Simulation summary

ordered Pb2Bi2Se2.5Te2.5 (Pm, #6), ε_biax = +1.6% in the (001) plane / r2SCAN+rVV10 / strain energy Es 3.510 meV atom⁻¹ / average in-plane stress (σxx + σyy)/2 (tensile > 0) 1.102 GPa
rubidium thallium silver telluride RbTlAg2Te2 (P-3m1, #164) / PET-MAD-S 1.6 (machine-learned potential) / C44 13.43 GPa / Hill-averaged Poisson ratio 0.284 / polycrystalline longitudinal elastic wave velocity vl 2.640 km s⁻¹ / speed of sound (shear waves, polycrystal) 1.449 km s⁻¹ / elastic-constant Debye temperature TD 151.0 K
calcium manganese chloride CaMnCl4 (P2/m, #10) / rev-vdW-DF2 / G_VRH 10.65 GPa / E_VRH 27.16 GPa / maximum local spin moment 4.437 Bohr magnetons / Hill-averaged Poisson ratio 0.275
yttrium tungsten oxide Y6WO12 (R-3, #148), [0001] axis strained uniaxially by +2% / TASK (remark: doubtful) / conduction-band effective mass 7.47 mₑ
Fe-Pt compound Fe5Pt3 (I-4m2, #119) / DFT (r2SCAN) / mean atomic volume 14 Å^3/atom
Ti2W3O12 (Pbcn) / DFT (PBEsol) / mean atomic volume 17 Å^3/atom
SnWSe4 (C2/m) / r2SCAN+rVV10 / mean W-site bond distance (CN = 6) 2.548 Å
V3Se4Te2 (P3m1) / PBEsol+DMFT / largest local d moment surviving at long times in the paramagnet 0.754 Bohr magnetons / instantaneous d-shell moment (maximum over sites) 1.996 Bohr magnetons / quasi-particle mass in units of the bare band mass 1.676
LiHS (Pmc21, #26) / WC / mean atomic volume 15 Å^3/atom [measured: volume 15.81 Å³/atom (diffraction)]
Hf4SnS9Se (P3m1, #156), at a pressure of 8 GPa / TASK / hole effective mass mh* harmonically averaged over directions 0.395 mₑ
chromium ruthenium phosphide CrRuP (Pnma, #62), ε_biax = +0.8% in the (001) plane / SevenNet-l3i5 (machine-learned potential) / mean atomic volume 13 Å^3/atom
Mg2Cd2S2SeTe (Amm2) / PET-OMat-S (machine-learned potential) / mean atomic volume 28 Å^3/atom
Sr-Ir-Ni compound SrIrNi (Imma, #74) / DFT (PBEsol) / ΔEf -0.2 eV/atom
Mo-Au compound MoAu8 (I4/mmm, #139) / DFT (r2SCAN) / density of states within about 0.2 eV of the Fermi energy 0.626 states/eV per atom
magnesium titanium nitride MgTi2N (C2/m, #12) / DFT (r2SCAN) / mean Ti-site bond distance (CN = 3) 2.079 Å
Zr-Ni-Cd compound ZrNi2Cd3 (P6/mmm, #191), using the ZrNi2Zn3 cell parameters / DFT (r2SCAN) / mean nearest-neighbor separation 2.517 Å / mean Cd-site bond distance (CN = 8) 2.460 Å
manganese palladium silicide MnPd5Si (P4/mmm, #123) / DFT (LDA) / density of states within about 0.2 eV of the Fermi energy 0.354 states/eV per atom / spin polarisation of the electronic states near the Fermi level 29.31 % / maximum local spin moment 3.527 Bohr magnetons / magnetocrystalline anisotropy per atom (positive favours an easy axis over an easy plane) -0.040 meV atom⁻¹ / magnetocrystalline anisotropy energy per unit volume (positive values favor an easy axis) -0.451 MJ/m³ / orbital moment of the most magnetic element 0.024 Bohr magnetons
indium gallium phosphide InGa6P7 (R3, #146) / DFT (r2SCAN) / ΔEf -0.5 eV/atom
Nb2Mn4GeSi (P4/mmm) / DFT (PBEsol) / speed of sound (shear waves, polycrystal) 3.438 km s⁻¹ / elastic-constant Debye temperature TD 491.2 K
Ti5Co2 (C2/c), at 15 GPa / DFT (r2SCAN) / longest center-to-vertex distance in the Ti coordination polyhedron 2.995 Å / ΔV/V0 -9.565 %
β-Zn2V2O7 (C2/m, #12) / DFT (r2SCAN) (remark: doubtful) / hole effective mass mh* harmonically averaged over directions 2.388 mₑ
Fe-Pd-Cu compound FePd6Cu (P4/mmm, #123) / DFT (r2SCAN) / lowest zone-center optical phonon frequency (negative if imaginary) 98.70 1/cm
C40 TaSi2, [11-20] axis strained uniaxially by -1% / hybrid DFT (HSE06) / calculated band-gap energy 0.0 eV [measured: unstrained TaSi2 (P6422): band gap 0 eV (a metal, no gap)]
Ho-Ir-Cu compound HoIr3Cu2 (P6/mmm, #191), using the HoCo3Cu2 cell parameters / DFT (PBEsol) (remark: doubtful) / density of states within about 0.2 eV of the Fermi energy 1.646 states/eV per atom
indium thallium chloride InTlCl6 (R-3, #148) / DFT (r2SCAN) / density 4.318 g/cm³ / mean nearest-neighbor separation 2.550 Å / unit cell dimension a 6.361 Å / length of lattice vector c 17.52 Å / mean Cl-site bond distance (CN = 2) 2.582 Å
C2H7ClN4O4Se (P-1, #2) / rVV10 / ΔEf -0.2 eV/atom
CoRh3As4S4 (R3, #146) / evGW@r2SCAN / calculated band-gap energy 1.8 eV
NiSnBi (R-3m) / r2SCAN-L / density of states within about 0.2 eV of the Fermi energy 0.350 states/eV per atom
cesium cobalt oxide CsCoO2 (Fd-3m, #227) / DFT (LDA) / density of states within about 0.2 eV of the Fermi energy 0.620 states/eV per atom / spin polarisation of the electronic states near the Fermi level -63.97 % / maximum local spin moment 1.311 Bohr magnetons [measured: CsCoO2 (Cmce): ordered moment 2.628 μB (for Co, 300 K, neutron powder diffraction)]
ZrPt2Se6 (C2/m) / DFT (r2SCAN) / hole effective mass mh* harmonically averaged over directions 0.540 mₑ
Lu-Cr-Rh compound LuCrRh6 (P4/mmm, #123) / hybrid DFT (HSE06) (remark: without LO-TO splitting) / maximum zone-center phonon frequency (no LO-TO splitting) 252 1/cm
ludlockite PbFe4As10O22, ε_biax = -0.5% in the (001) plane / hybrid DFT (HSE06) (remark: not the ground state) / net magnetization 0.5 μB per atom